KTmSe2 (R-3m): calculated and measured properties

Lattice constant a. Calculations give 4.14 Å with GGA-PBEsol. Experiment gives 4.135 Å (295 K, powder XRD).

Lattice constant c. Calculations give 22.57 Å with GGA-PBEsol. Experiment gives 22.749 Å (295 K, powder XRD).

Net moment. Calculations give 0.5 μB/atom with HSE and 0.471 μB/atom with GGA-PBEsol. In the lab it is 1.55 μB (saturation moment per atom, in a saturating field, along c, 2 K, isothermal magnetization).